DFT results

| formula | space group | system | theory | remark | result | experimental value |
|---|---|---|---|---|---|---|
| Nb2CSe2 | R-3m | - | r2SCAN | - | shear modulus G 38 GPa; elastic modulus 93 GPa | - |
| Ac4Mg7Ge6 | C2/m | (001)-oriented surface | r2SCAN | - | γ_surf 0.84 J/m^2 | - |
| B2 TiCo | Pm-3m | no spin | r2SCAN | - | calculated electronic band gap 0.00 eV | TiCo (Pm-3m): band gap 0 eV (a metal, no gap) |
| Mg2Sn3Se8 | P2_13 | point defect Li_i | r²SCAN+rVV10 | may include the filling of a band | single-atom lithium binding energy in the host 2.05 eV; insertion voltage V_ins (one Li atom added) 2.05 V | - |
| Co3Ru | P6_3/mmc | - | r2SCAN | - | magnetization M 1.63 μ_B/atom | - |
| Al4Si3P8 | P3m1 | - | r2SCAN | - | formation enthalpy -0.38 eV per atom | - |
| MnP-type ZrTe | - | - | r²SCAN+rVV10 | - | atomic volume 24.5 Å³ per atom | volume 24.20 Å³/atom (293 K, diffraction) |
| WMo7Re | C2/m | - | r2SCAN | - | calculated electronic band gap 0.00 eV | - |
| MoBS3 | P-3m1 | - | r²SCAN+rVV10 | - | ρ_calc 4.14 g/cm^3; E_compound − E_competing phases 13 meV atom⁻¹; crystal binding energy relative to isolated atoms 5.08 eV per atom | - |
| Ni4AuGa3 | Cmmm | - | r2SCAN | - | atomic volume 12.5 Å³ per atom | - |
| ZnNiSnO4 | Imma | - | r²SCAN+U | - | shear modulus G 70 GPa; elastic modulus 185 GPa | - |
| Sc2GeSe4 | R-3m | (0001) surface | r²SCAN+rVV10 | - | γ_surf 0.14 J/m^2 | - |
| Ti6WO15 | P2_1/m | (001)-oriented surface | band alignment in G0W0 (on r²SCAN's bands) | - | IP (G0W0) 9.84 eV; depth of the G0W0 quasiparticle conduction band edge below the vacuum level 6.99 eV | - |
| Ca2MoRe2O12 | C2/c | - | r2SCAN | - | ρ_calc 5.06 g/cm^3; E_compound − E_competing phases 25 meV atom⁻¹; crystal binding energy relative to isolated atoms 5.82 eV per atom | - |
| Cs2Ni9In7Sb4 | R-3m | - | r²SCAN+rVV10 | - | shear modulus G 25 GPa; elastic modulus 64 GPa | - |
| CuTiS2 | R3m | - | r2SCAN | - | ρ_calc 4.45 g/cm^3; E_compound − E_competing phases 77 meV atom⁻¹; crystal binding energy relative to isolated atoms 4.73 eV per atom; DOS at the Fermi level 0.52 per eV per atom | - |